Simulation summary

Within PBEsol, Li4PCl (space group R-3m, #166) (+2% biaxial strain in the (0001) plane) is found to have a theoretical minimum direct energy gap of 0.648 eV. Within GW (G₀W₀@PBE), ZrSnSSe3 (space group P3m1, #156) is found to have a theoretical minimum direct energy gap of 1.452 eV. yttrium(III) nitride (space group P-6m2, #187) was studied in PBE (remark: doubtful: the gap is so narrow that the bands may be crossed or inverted), where its theoretical minimum direct energy gap equals 0.042 eV. Experiment gives YN (Fm-3m) a smallest direct gap of 1.45 eV (powder, optical absorption edge). Within HSE06@PBE, CsBSe3 (space group P21/c) (-3% uniaxial strain along [010]) is found to have a theoretical minimum direct energy gap of 2.652 eV. Within r²SCAN, Ca3H2I4 (space group I4/mmm, #139) (at 1.5 GPa) is found to have a theoretical minimum direct energy gap of 2.989 eV. Within HSE06, aluminium thiophosphate (space group P-42c, #112) (+0.8% biaxial strain in the (001) plane) is found to have a theoretical minimum direct energy gap of 3.926 eV. BaCaZr2O6 (space group P4/mmm, #123) (on the lattice of SrCaZr2O6) was studied in SCAN, where its theoretical minimum direct energy gap equals 4.132 eV. GeSc2TiO6 (space group R3, #146) was studied in HSE06, where its theoretical minimum direct energy gap equals 2.747 eV. Within HSE06, a sheet of Sn2SiGeSe8 (+2.4% biaxial strain in its plane) is found to have a theoretical minimum direct energy gap of 0.977 eV. Hf2TiSiO8 (space group I-4m2) was studied in GW (G₀W₀@PBEsol), where its theoretical minimum direct energy gap equals 6.198 eV. indium(II) sulfide (space group I4/mcm, #140) (+0.75% uniaxial strain along [001]) was studied in HSE06@PBE, where its theoretical minimum direct energy gap equals 0.805 eV. Measurements on unstrained InS (Pnnm) find a smallest direct gap of 2.45 eV (single crystal, 290 K, electroreflectance). Within GW (G₀W₀@PBE), BN (space group P-6m2) (+1% uniaxial strain along [11-20]) is found to have a theoretical minimum direct energy gap of 5.858 eV. Experimentally, BN (hexagonal (h-BN), P63/mmc) has a smallest direct gap of 6.4 eV (film, 300 K, photocurrent spectroscopy). Within HSE06@PBE, Hf3Si3N8 (space group C2) (on the lattice of Si3Ge3N8) is found to have a theoretical minimum direct energy gap of 2.766 eV. Within HSE06, NaLuTi2O6 (space group Amm2, #38) (at 7.5 GPa) is found to have a theoretical minimum direct energy gap of 4.474 eV. Within vdW-DF-C09, titanium(IV) oxide-II is found to have a theoretical minimum direct energy gap of 2.704 eV. In the lab, TiO2 (anatase, I41/amd) shows a smallest direct gap of 3.5 eV. Within PBEsol, Mg3Cd3P4 (space group P-42m, #111) is found to have a theoretical minimum direct energy gap of 0.411 eV. Within PBEsol, GaAlSb2 (space group P3m1) is found to have a theoretical minimum direct energy gap of 0.161 eV. TaNbAs2O10 (space group Pm, #6) (on the lattice of TaNbV2O10) was studied in PBEsol (remark: doubtful: the gap is so narrow that the bands may be crossed or inverted), where its theoretical minimum direct energy gap equals 0.699 eV. MgCd2ZnTe4 (space group Cm) (-0.5% uniaxial strain along [001]) was studied in HSE06@PBE, where its theoretical minimum direct energy gap equals 1.713 eV. Within AM05, Ti2SiO6 (space group C2, #5) (remark: doubtful) is found to have a theoretical minimum direct energy gap of 3.570 eV. AuSbSSe (space group R3m) was studied in LAK, where its theoretical minimum direct energy gap equals 1.766 eV. Within TPSS, MgPbSSe (space group P3m1, #156) is found to have a theoretical minimum direct energy gap of 1.909 eV. GeSi5 (space group I-4m2) (-2.25% biaxial strain in the (001) plane, other dimensions held) was studied in HSE06@PBE, where its theoretical minimum direct energy gap equals 1.225 eV. Zn4Se3Te (space group Cm, #8) was studied in LDA, where its theoretical minimum direct energy gap equals 0.825 eV.